Crystal & Space group & Case & Method & Remark & Mean atomic volume [A^3/atom] & experiment \\
\hline
Ba3SrH6N2Se12 & P-6 & at 8 GPa & PET-OMAD-S+D3(BJ) (machine-learned potential) & - & 18.0 & - \\
ordered Sn$_{0.75}$Ge$_{0.25}$ & C2/c & (001)-plane biaxial strain: -1.2% & DFT (PBEsol) & - & 24.5 & - \\
MgSb & Pbca & - & DFT-LDA & - & 27.3 & - \\
Ni$_{6}$InAs & P4/mmm & (100)-plane biaxial strain: +1.2% & DFT (PBE) & - & 12.4 & - \\
NiAl$_{7}$ & P$\bar{6}$m2 & (0001)-plane biaxial strain: +1.5% & DFT (PBEsol) & - & 15.5 & - \\
ZrNiSi$_{2}$ & Pmn2$_{1}$ & - & PET-OMat-S (machine-learned potential) & - & 14.5 & - \\
Mo$_{2}$Pt$_{3}$ & P$\bar{3}$m1 & - & DFT (PBEsol) & - & 15.3 & - \\
TiPt$_{3}$Si$_{3}$Ge & Pm & uniaxial [010] strain of -2% & DFT (PBE) & - & 15.9 & - \\
SnGeC14 & P-42m & - & DFT (PBE) & - & 7.7 & - \\
SnPbSeTe & P4/mmm & +1.5% uniaxial strain along [001] & PET-OMAD-S (machine-learned potential) & - & 30.4 & - \\
corundum V$_{2}$O$_{3}$ & - & at a pressure of 15 GPa & MACE-MPA-0 (machine-learned potential) & doubtful: it relaxed to a cell whose proportions differ from the given one's by over 8% & 10.0 & V2O3 (R-3c) at ambient pressure: volume 9.88 Å³/atom (diffraction) \\
Hg4SeTe2S & Aem2 & - & PBE+D3 & - & 31.5 & - \\
WS3 & P4/nmm & at 3 GPa & DFT-LDA & - & 25.0 & - \\
WAg & Cmmm & at a pressure of 5 GPa & PET-OMAD-S (machine-learned potential) & - & 15.6 & - \\
VOF3 & Pnc2 & - & PBE+D3(BJ) & - & 13.8 & VOF3 (P21/c): volume 13.02 Å³/atom (183 K, diffraction) \\
Bi$_{2}$Sb$_{2}$Se$_{3}$Te$_{3}$ & Cm & at a pressure of 4.5 GPa & vdW-DF-C09 & - & 28.1 & - \\
ordered In$_{0.25}$Ga$_{0.75}$Te & P3m1 & uniaxial [1$\bar{1}$00] strain of -1% & PBE+D3(BJ) & - & 30.8 & - \\
Y$_{2}$CrMnO$_{6}$ & P$\bar{6}$m2 & (10$\bar{1}$0)-plane biaxial strain: +2.4% & MACE-MPA-0 (machine-learned potential) & - & 13.3 & - \\
CaSrHf2O6 & P4/mmm & at 2.5 GPa & MACE-MPA-0 (machine-learned potential) & - & 13.8 & - \\
AlB$_{3}$As$_{4}$ & P$\bar{4}$3m & - & DFT (r2SCAN) & - & 16.0 & - \\
LiNbS$_{3}$ & C2/m & - & DFT (PBEsol) & - & 18.9 & - \\
Ti$_{2}$TaWAl$_{8}$ & Imm2 & uniaxial [100] strain of -0.75% & DFT (PBEsol) & - & 15.4 & - \\
NaCoZr$_{2}$F$_{11}$ & C2/m & - & DFT (PBEsol) & - & 14.1 & volume 13.98 Å³/atom (293 K, diffraction) \\
GeSn$_{5}$ & P3m1 & uniaxial [0001] strain of -3% & GFN1-xTB (tight binding) & - & 32.0 & - \\